UMn2Ge2 (I4/mmm): calculated and measured properties

Volume. Calculations give 15.27 Å³/atom with LDA, 16.61 Å³/atom with PBE, 16.54 Å³/atom with PET-OMat-S (machine-learned potential), 18.25 Å³/atom with r2SCAN, 16.56 Å³/atom with MACE-MPA-0 (machine-learned potential) and 15.82 Å³/atom with PBEsol. In the lab it is 17.12 Å³/atom (diffraction).

Lattice constant c. Calculations give 10.63 Å with PBEsol. In the lab it is 10.76 Å (diffraction) and 10.809 Å (ThCr2Si2 type).

Net moment. Calculations give 1.149 μB/atom with PBEsol, 2.251 μB/atom with HISS, 0.264 μB/atom with PBE, 1.221 μB/atom with MS0, 1.139 μB/atom with AM05, 0 μB/atom with r2SCAN, 1.981 μB/atom with HSE06 and 0.96 μB/atom with LDA. Measurements give 1.23 μB (saturation moment per atom, single crystal, pulsed-field magnetisation along the easy c axis).

Lattice constant a. Calculations give 3.857 Å with PBEsol. In the lab it is 3.993 Å (ThCr2Si2-type tetragonal, powder, 300 K, X-ray diffraction) and 3.989 Å (diffraction).

Band gap. Calculations give 0.00 eV with HISS, 0.00 eV with PBEsol, 0.00 eV with LDA, 0.00 eV with AM05, 0.00 eV with PBEsol+SOC, 0.00 eV with PBE, 0.00 eV with r2SCAN, 0.00 eV with HSE06 and 0.00 eV with MS0. Measurements give 0 eV (ThCr2Si2 type, a metal, no gap).